DFT results

HISS gives a (100)-oriented slab of RuIn₃ (film thickness ~10 Å) (remark: doubtful: the cells may be in different spin or electronic states, so their differences needn't come from the stated change) an electron work function of 3.97 eV.
PET-OMat-S (machine-learned potential) predicts that Nb₄Cr₄Sn (space group Imm2) has a polycrystalline shear wave velocity of 2.630 km/s and a θD^el of 351.5 K.
r2SCAN+SOC gives the (010) face of Ti₂Te₃ (space group C2/m) (t_film = 3.7 Å) a valence band maximum below the vacuum level of 4.98 eV.
HISS gives Mg₂CdZnO₄ (space group Pm) a calculated largest energy gap near the Fermi level of 3.615 eV and a calculated gap between the highest occupied and lowest unoccupied levels of 3.615 eV.
r2SCAN+D3(BJ) predicts that beta-Mn-type Mo₃Al₂C has a mean density of states in a window of roughly ±0.4 eV centred on EF of 0.617 states/eV per atom.
HSE12s gives the (101̄0) face of ZrV₂ (space group P6₃/mmc) (t_film = 13.4 Å) (remark: doubtful: it includes the strain energy of another functional's geometry) a γ_surf of 1.87 J/m².
When undoped NaAsS2 (P21/c) is measured, the band gap is 2.23 eV. vdW-DF-cx predicts that a neutral Na vacancy defect in NaAsS₂ (space group Cc) (cell size N_atoms = 32) (remark: doubtful: the moment doesn't fit the electron count, so bands are partly filled on this k-mesh) has a calculated largest energy gap near the Fermi level of 1.423 eV and a calculated gap between the highest occupied and lowest unoccupied levels of 0.000 eV.
r²SCAN gives YSc₆InN₈ (space group P4/mmm) a unit-cell edge length a of 4.591 Å and a length of lattice vector c of 9.156 Å.
mBEEF predicts that the (001) face of SrPt₂As₂ (space group P2₁/c) (t_film = 13.3 Å) has an electron work function of 4.07 eV.
HSE06 predicts that a neutral Sn vacancy defect in Zn₃Sn₂O₇ (space group Cmc2₁) (cell size N_atoms = 48) has a calculated gap between the highest occupied and lowest unoccupied levels of 1.368 eV, a total spin magnetic moment of the cell of 4 μ_B and a maximum local spin moment of 0.783 μ_B.
PET-OMat-S (machine-learned potential) gives a Ni dopant on a Co site (next to 8 Si) in VCo₃Si₅ (space group I4̄m2) (substituted fraction x = 1/12) a substitution energy of -0.15 eV.
r2SCAN+D3(BJ) gives a Ga dopant on a Pt site (next to 3 Se and 3 Te) in Pt₅Se₆Te₄ (space group P3̄m1) (substituted fraction x = 1/20) a substitution energy of -0.07 eV.
GGA-PBEsol gives CrPt4 (space group I4/m) a magnetic moment of 0.23 μ_B/atom.
vdW-DF3-opt1 gives the (010) face of CoSn₄ (space group Ccce) (t_film = 11.5 Å) (remark: doubtful: it includes the strain energy of another functional's geometry) a γ_surf of 0.66 J/m².
MACE-MPA-0 (machine-learned potential) predicts that a Ga dopant on a Zn site in Cd₂ZnSSe₂ (space group Cmc2₁) (substituted fraction x = 1/6) has a substitution energy of 0.55 eV.
r²SCAN gives the (11-20) surface of Mg4Pt2InAl (space group P-6m2) (11.2 Å film) an average nearest-neighbor distance of 2.657 Å, a distance between the top and bottom atomic planes of the slab of 9.897 Å and a shortest interatomic distance d_min of 2.425 Å.
HSE06 predicts that neutral Sr on the Ga site in SrCaGa₄O₈ (space group Imm2) (28-atom supercell, elemental reference states) has a defect formation enthalpy ΔHf of 2.19 eV.
HSEsol gives a neutral Ga vacancy defect (next to 2 Ga) in La₃Ga₃Al (space group P1̄) (cell size N_atoms = 28) a mean density of states in a window of roughly ±0.4 eV centred on EF of 0.618 states/eV per atom.
SevenNet-0 (machine-learned potential) predicts that a neutral Ni vacancy in NiSiP2 (space group P-4m2) (32-atom cell, from the pure elements) has a defect formation enthalpy ΔHf of 1.18 eV.
HISS predicts that ScTa₅Nb₁₀C₈ (space group Cm) (far configuration) (remark: doubtful: it includes the strain energy of another functional's geometry) has a pairwise interaction energy ΔE_int (positive = repulsive) of 0.117 eV.
N12 gives the (112̄0) face of Nb₄ZnSnC₂ (space group P6̄m2) (t_film = 7.9 Å) a mean density of states in a window of roughly ±0.2 eV centred on EF of 0.697 states/eV per atom.
r²SCAN gives Sr₂Ni₄GaGe (space group P2₁/m) an atomic volume of 19.2 Å^3/atom.
AM05 predicts that neutral Mg on the Rh site (8-fold site) in Mg₅Rh₆Bi (space group C2/m) (cell size N_atoms = 36) has a mean density of states in a window of roughly ±0.4 eV centred on EF of 0.304 states/eV per atom.
r²SCAN predicts that neutral As on the Ga site (site 1 of 2) in In₄Ga₂PAs₅ (space group Pm) (cell size N_atoms = 24) has an average outward relaxation of the first-neighbor shell around the defect of 0.101 Å and a largest displacement magnitude among host-lattice atoms of 0.132 Å.